crystal, space group, case, method, remark, result, expt.
TaNi, P4/nmm, "+1.5% biaxial strain in the (001) plane, other dimensions held", r2SCAN, without LO-TO splitting, top optical phonon 215 cm⁻¹, -
Sn3Si2Ge, Imm2, -, LDA, -, hole mass (harmonic mean over directions) 0.088 m_e; shear modulus (Hill average) 42.27 GPa; Young's modulus (Hill average) 103.8 GPa; Poisson's ratio (Hill average) 0.227; Vickers hardness (empirical estimate) 6.383 GPa; longitudinal speed of sound in a polycrystal 4.829 km/s, -
C4Si3Ti, P3m1, +0.8% uniaxial strain parallel to [0001], PBEsol, -, volume 11.0 Å³ per atom, -
ordered Ga0.2Al0.8Sb, Cm, -, r2SCAN, -, theoretical band gap 1.28 eV, "Ga0.2Al0.8Sb (alloy, F-43m): band gap = 1.49 eV (300 K, cast ingot, p-type 8.6e17 to 2.8e18 cm-3, optical)"
AuBaGaNi, R3m, -, PBEsol, -, energy of formation -0.35 eV per atom, -
Al2AsCuS2, I-4m2, -, N12, -, energy of formation -0.56 eV per atom, -
ordered PdAl0.5In1.5, Pn-3m, -, PBEsol, -, energy of formation -0.41 eV per atom, -
MgO3Zn2, P3m1, ε_biax = +3% in the (0001) plane, PBEsol, -, "energy relative to the unstrained cell 14.90 meV/atom; mean in-plane stress, positive in tension 7.160 GPa", -
CdNi6V, P4/mmm, -, PBEsol, -, energy of formation -0.12 eV per atom, -
CHf3N2, I4/mmm, -, r2SCAN, -, density 13.49 g/cm³; mean distance to the nearest neighbour 2.257 Å; lattice constant a 3.213 Å; lattice constant c 13.72 Å; mean distance from the Hf site to its 6 nearest neighbours 2.278 Å, -
NiPt, R-3m, on the lattice of RuPt, r2SCAN, -, density of states within about 0.2 eV of the Fermi level 1.162 states/eV per atom; mean Fermi velocity 3.556 10⁵ m/s; spin polarisation near the Fermi level -66.13 %; largest spin moment on one atom 0.974 μB, "unstrained Ni0.5Pt0.5 (alloy, Fm-3m): ordered moment = 0.28 μB (for Ni, magnetic diffuse neutron scattering)"
Cl3K2Tl, Immm, ε_biax = +1.5% in the (100) plane, HSE06, -, lattice constant a 4.467 Å; lattice constant b 6.496 Å; lattice constant c 13.82 Å; density 3.222 g/cm³; mean distance to the nearest neighbour 3.187 Å; shortest distance from Tl to its first shell of neighbours 3.248 Å, -